When Mo7V (P4/mmm) is calculated with hybrid DFT (HSE06), the ΔEf is -0.06 eV/atom. We ran DFT (PBEsol) on PdV3N (Pm-3m) and found that its DOS within ~0.2 eV of EF is 0.946 states/eV per atom, its isotropic shear modulus μ (Hill approximation) is 116.7 GPa, its Hill Young's modulus EH is 303.5 GPa, its c11 is 438.0 GPa, its c12 is 160.2 GPa and its c44 is 103.9 GPa. When In2BP3 (I-4m2) is calculated with DFT (r2SCAN), the ΔEf is -0.04 eV/atom. We ran DFT (LDA) on AgCuSrBa (F-43m) and found that its calculated Eg is 0.00 eV. We ran hybrid DFT (HSE06) on BiLiCs2Br6 (Fm-3m) and found that its average volume per atom is 35.6 Å3/atom. Experiment gives NbKO3 (R3m) a highest zone-centre phonon of 600 cm⁻¹ (A1(TO) frequency). When rhombohedral NbKO3 is calculated with MACE-MPA-0 (machine-learned potential) (remark: without LO-TO splitting), the highest phonon wavenumber at q = 0 (without LO–TO splitting) is 572 cm-1. When MnVK2F6 (Fm-3m) is calculated with PBEsol+U (remark: without LO-TO splitting), the highest phonon wavenumber at q = 0 (without LO–TO splitting) is 524 cm-1. When TlAuI3Br (Cc) is calculated with r²SCAN+rVV10, the maximum zone-centre vibrational frequency of the computational cell is 210.4 cm-1 and the formation energy referenced to the C2/m phases of AuTlBr4 and AuTlI4 is 0.751 meV atom⁻¹. When Zn2CdTe3 (C222_1) is calculated with DFT (PBEsol), the B0 is 47 GPa. When Ir5Al4Ge (P4/mmm) (-2% uniaxial strain along [110]) is calculated with MACE-MPA-0 (machine-learned potential), the average volume per atom is 13.9 Å3/atom. In experiments on unstrained TaLiO3 (R3c), the band gap is 4.7 eV. We ran evGW0@r²SCAN on ferroelectric TaLiO3 ((10-10) in-plane biaxial strain of +1.6%, no out-of-plane cell relaxation) and found that its calculated Eg is 5.81 eV. We ran DFT (r2SCAN) on Mg2YIr2 (I4/mmm) (on the lattice of Mg2YFe2) and found that its wavenumber of the lowest-lying optical phonon at the Brillouin zone centre (negative if imaginary) is 57.78 cm-1. We ran DFT (PBEsol) on Al5Ti3 (P4/mmm) (cell parameters taken from Ti3Pd5) and found that its DOS within ~0.2 eV of EF is 1.297 states/eV per atom. We ran optPBE-vdW on Al2PSb (P-4m2) and found that its calculated Eg is 0.72 eV. We ran PET-MAD-S 1.6 (machine-learned potential) on In5As4Sb (R3m) (+0.75% uniaxial deformation along [11-20]) and found that its wavenumber of the lowest-lying optical phonon at the Brillouin zone centre (negative if imaginary) is 28.76 cm-1. When CdLiTeI (R3m) is calculated with PET-OMat-S+D3(BJ) (machine-learned potential), the average volume per atom is 33.3 Å3/atom. When NbLu2LiO6 (R3) is calculated with DFT (r2SCAN), the static dielectric constant is 16.0. When GaInSeTe (P3m1) ((0001) in-plane biaxial strain of -1.5%) is calculated with rVV10, the E_strained − E_unstrained is 3.270 meV atom⁻¹ and the half-trace of the in-plane stress tensor (compression negative) is -1.139 GPa. We ran mBJ on Ga2MnO4 (I-4) and found that its magnetization M is 0.71 μB/atom. Measurements on HfGe2 (Cmcm) find a volume of 18.03 Å³/atom (diffraction). We ran hybrid DFT (HSE06) on HfGe2 (Fddd) and found that its average volume per atom is 17.6 Å3/atom. When Hg2Zn3PbS5Se (Cm) is calculated with DFT (r2SCAN), the average volume per atom is 23.7 Å3/atom. We ran PBEsol+D3(BJ) on CaCu4Sn (F-43m) and found that its ΔEf is -0.27 eV/atom. When SrBa2S3 (Immm) is calculated with DD-r²SCANH, the calculated Eg is 3.76 eV. We ran PET-OMat-S (machine-learned potential) on Sn2Si3Ge3 (Cm) and found that its ΔEf is 0.11 eV/atom. When Sn3Ge5 (Cm) (+3% biaxial strain in the (001) plane) is calculated with DFT (PBEsol), the wavenumber of the lowest-lying optical phonon at the Brillouin zone centre (negative if imaginary) is 40.35 cm-1. We ran DFT (PBEsol) on CaSr3N2Cl2 (R-3m) and found that its ΔEf is -1.50 eV/atom. We ran DFT (r2SCAN) on Mo3V (P4/mmm) and found that its density is 9.373 g cm⁻³, its mean nearest-neighbour (NN) spacing is 2.691 Å, its lattice parameter along the a axis is 4.391 Å, its c-axis lattice parameter is 3.113 Å and its average distance from the Mo site to its 8 nearest neighbors is 2.691 Å. We ran DFT (r2SCAN) on HfMgN2 (R-3m) (external pressure of 10 GPa) and found that its lattice parameter along the a axis is 3.131 Å, its c-axis lattice parameter is 15.03 Å, its density is 9.015 g cm⁻³, its mean nearest-neighbour (NN) spacing is 2.185 Å, its shortest bond length from Hf to its first coordination sphere is 2.171 Å and its distance from hafnium to the furthest atom in its first coordination sphere is 2.171 Å. We ran DFT (PBEsol) on Cs4SSe (P4/mmm) and found that its wavenumber of the lowest-lying optical phonon at the Brillouin zone centre (negative if imaginary) is 35.92 cm-1, its mean electronic dielectric constant ε∞ is 3.667 and its isotropically averaged refractive index n(λ → ∞) is 1.915. We ran hybrid DFT (HSE06) on Ca2MnO3 (Immm) and found that its maximum site-projected spin moment is 4.473 Bohr magnetons. Experiment gives BN (phase not stated) a band gap of 6.4 eV (300 K, indirect). When w-BN (P6_3mc) is calculated with DD-PBE0, the calculated Eg is 6.99 eV. We ran DFT (r2SCAN) on Pd2Be (I4/mmm) and found that its phonon-limited in-plane resistivity ρab at 300 K is 2.979 μΩ cm, its c-axis resistivity due to electron-phonon scattering at 300 K is 4.846 μΩ cm, its electron-phonon coupling constant λ is 0.171 and its electronic mean free path at T = 300 K is 28.54 nm.